Calculated properties

- ZrCo₂Si₂ [I4/mmm]: DFT (PBEsol) average volume per atom 13 Å³ per atom
- Ti2ZnN [P63/mmc], -1% biaxial strain in the (0001) plane: CHGNet 0.3.0 (machine-learned potential) average volume per atom 13 Å³ per atom
- CaPb₄Se₅ [I4/m]: hybrid DFT (HSE06) average volume per atom 29 Å³ per atom
- C₈H₇ClO₂Ru [P1̄], +2% (001) biaxial strain: rVV10 (remark: doubtful: the cell isn't fully relaxed) average volume per atom 12 Å³ per atom
- tin ditelluride [P6₃mc], -2% (0001) biaxial strain: DFT (LDA) (remark: doubtful: it relaxed to a cell whose proportions differ from the given one's by over 8%) average volume per atom 29 Å³ per atom
- Fe₄Co₃ [I4/mmm], under 4 GPa pressure: DFT (PBEsol) average volume per atom 11 Å³ per atom
- Zr₃Co₂Ga₃ [P6̄2m]: DFT (PBEsol) average volume per atom 16 Å³ per atom
- Cs₂SiS₃ [C2/m]: DFT (r2SCAN) average volume per atom 34 Å³ per atom
- AgCuZn₄ [C2/m], -3% (100) biaxial strain: DFT (r2SCAN) average volume per atom 14 Å³ per atom
- chalcopyrite silver aluminium diselenide, +0.5% (001) biaxial strain: hybrid DFT (HSE06) average volume per atom 25 Å³ per atom; vs experimental value: unstrained AgAlSe2 (I-42d): volume 23.83 Å³/atom (diffraction)
- Hf3TiO8 [R-3m], at 8 GPa: DFT (r2SCAN) average volume per atom 10 Å³ per atom
- PN₂F₅ [Immm]: HSE06+D3 (remark: doubtful: two programs disagree under rev-vdW-DF2) average volume per atom 15 Å³ per atom